DFT results

Tm2Cd5Zn2 (C2/m)
functional: a learned potential, at 300 K with vibrations, on a structure that the potential relaxed and DFT didn't
MLIP atomic volume at 300 K with phonon contributions: 20.94 Å3/atom

Zn(NH3)CN2 (Cc)
functional: r²SCAN+rVV10
E_form: -0.25 eV per atom

InMoO4 (C2/m)
functional: HSE06
calculated band gap: 1.66 eV

CaRu2P2 (I4/mmm)
functional: PBEsol, at 300 K with vibrations
PBEsol volume at 300 K including vibrational effects: 15.85 Å3/atom

ordered Sn0.5Si0.5O2 (I4_1/amd)
functional: r²SCAN, averaged at 300 K
mean hole effective mass mh*: 2.43 m0

TiSCl (Pmmn)
functional: rev-vdW-DF2
E_form: -1.66 eV per atom

AgGe2SbTe4 (R3m)
functional: r²SCAN with spin-orbit coupling
r2SCAN spin splitting at the valence band maximum: 108 meV
r2SCAN spin splitting at the conduction band minimum: 2 meV
Rashba parameter at the conduction band minimum (r2SCAN): 0.28 eV Å
fraction of the CBM spin texture along a single axis (r2SCAN): 86 %
overall single-axis fraction of the CBM spin texture (r2SCAN): 57 %

δ-Ni2Al3 (P-3m1)
functional: PBEsol
intrinsic resistivity at 300 K: 5.2 micro-ohm cm

Li3AlF6 (trilithium hexafluoroaluminate) (R3)
functional: r2SCAN
calculated band gap: 9.54 eV

ilmenite sodium antimonate (R-3)
functional: HSE06, on the structure from r²SCAN, of the electrons alone, at long wavelengths
HSE06 birefringence: 0.197
index of refraction calculated with HSE06: 1.734
measured: size of the birefringence = 0.21 (at 589 nm, optically negative, rotary compensator), refractive index = 1.75 (powder, commercial grade, about 95% pure)

NaPdTlIn3 (Pmma)
functional: a learned potential, at 300 K with vibrations, on a structure that the potential relaxed and DFT didn't
MLIP atomic volume at 300 K with phonon contributions: 23.45 Å3/atom

Rb3(SeO4)F (P-43m)
functional: r2SCAN
density: 3.64 g/cc
energy above the convex hull of competing phases: 22 meV/atom
cohesive energy per atom: 3.71 eV per atom